YRh2Ge2 (I4/mmm), (001) surface plane / r²SCAN / surface energy: 1.29 J/m2
NiBO3 (Cmcm) / r2SCAN+U / density: 4.10 g/cm³ / energy above competing phases: 136 meV/atom
Na2La2V3O10 (I4/mmm) / r2SCAN+U / calculated least direct gap: 0.97 eV
RbLaO2 (R-3m) / r2SCAN+U / volume: 19.8 Å³/atom; vs expt.: volume = 19.82 Å³/atom (diffraction)
Nb2Fe4Co7 (R-3m) / PBE / density: 8.58 g/cm³ / energy above competing phases: 116 meV/atom / cohesive energy: 5.31 eV/atom / states at Fermi level: 1.40 per eV per atom
CoO2 (cobalt dioxide) (Pna21) / r2SCAN+U / volume: 18.6 Å³/atom; vs expt.: CoO2 (Cm): volume = 10.12 Å³/atom (diffraction)
PdPtSe2 (Pmmm) / r²SCAN / net magnetic moment: 0.00 μB/atom
InPa(BO3)2 (R-3) / HSE06 / calculated least direct gap: 3.76 eV
TaPt2 (Immm) / r²SCAN / density: 20.01 g/cm³ / energy above competing phases: 17 meV/atom / cohesive energy: 7.24 eV/atom / states at Fermi level: 0.50 per eV per atom
CsSrCl3 (cesium strontium chloride) (Cmcm) / r2SCAN+rVV10 / volume: 33.2 Å³/atom
ScW(BO3)2 (R-3) / r²SCAN / volume: 10.1 Å³/atom
Rb3I (Pm-3m) / rev-vdW-DF2 / density: 1.67 g/cm³ / energy above competing phases: 200 meV/atom / states at Fermi level: 0.74 per eV per atom
FrKS3 (Cmc21) / r2SCAN+rVV10 / calculated band gap: 1.65 eV
KNaFe4O7 (P63mc) / r²SCAN / volume: 13.8 Å³/atom
Rb2MoF6 (P-3m1) / r2SCAN+U (remark: the magnetic order is undecided) / largest atomic moment: 1.11 μB / magnetisation: 0.16 T / lead of parallel spins over the best other order: 0.0 meV per magnetic atom
LiYSn (P63/mmc) / r²SCAN / shear modulus: 39.6 GPa / Young's modulus: 96 GPa